Simulation summary

Formula & Space group & System & Method & Remark & Result & experiment \\
\hline
GaAlAu4Mg2Ca2 & No. 21 & -4.5% biaxial strain parallel to (010), zero out-of-plane strain & DFT (r2SCAN) & without LO-TO splitting & highest-frequency Γ mode without LO–TO splitting 374 cm^-1 & - \\
B19 AuCd & Pmma & - & BEEF-vdW & doubtful: it relaxed to a cell whose proportions differ from the given one's by over 8% & volume 20.2 Å³ per atom & volume 18.27 Å³/atom (diffraction) \\
Ga4NAs2Sb & I-4 & - & DFT (PBEsol) & - & formation energy -0.16 eV atom⁻¹ & - \\
AlIn2Ga2N5 & No. 166 & in the unit cell of Sc2In2AlN5 & hybrid DFT (HSE06) & - & calculated smallest direct gap 1.949 eV & - \\
ZnCuNi2 & No. 12 & in the unit cell of Ir2CuZn & hybrid DFT (HSE06) & doubtful; without LO-TO splitting & highest-frequency Γ mode without LO–TO splitting 192 cm^-1 & - \\
RbAuF4 & Immm & - & hybrid DFT (HSE06) & - & calculated band gap 4.39 eV & - \\
AuF2 (gold(II) fluoride) & No. 64 & - & r2SCAN+D3(BJ) & - & volume 15.2 Å³ per atom & - \\
W2VNb & No. 225 & - & MACE-MPA-0 (machine-learned potential) & - & frequency of the lowest Γ-point optical mode (negative values denote imaginary frequencies) 152.0 cm^-1 & - \\
Ta3WNi2 & Fmm2 & - & hybrid DFT (HSE06) & - & electronic DOS in a window of about ±0.4 eV centered on the Fermi energy 0.606 states/eV per atom; maximum zone-centre phonon frequency ω_max of the modelled cell 365.9 cm^-1; W2Ni–Ta2Ni mixing energy (I4/mcm endmembers as reference) -18.70 meV atom⁻¹ & - \\
Au2RbK2CsP2 & No. 6 & -1% (001) biaxial strain & hybrid DFT (HSE06) & - & longest Rb bond length in the first coordination shell 4.181 angstrom; out-of-plane strain ε_⊥ for the (001) orientation 1.187 % & - \\
NiNbZrSi3 & No. 38 & - & DFT (LDA) & - & electronic DOS in a window of about ±0.2 eV centered on the Fermi energy 0.510 states/eV per atom & - \\
SnZrSeTe3 & No. 156 & - & rev-vdW-DF2 & - & electronic DOS in a window of about ±0.2 eV centered on the Fermi energy 0.611 states/eV per atom & - \\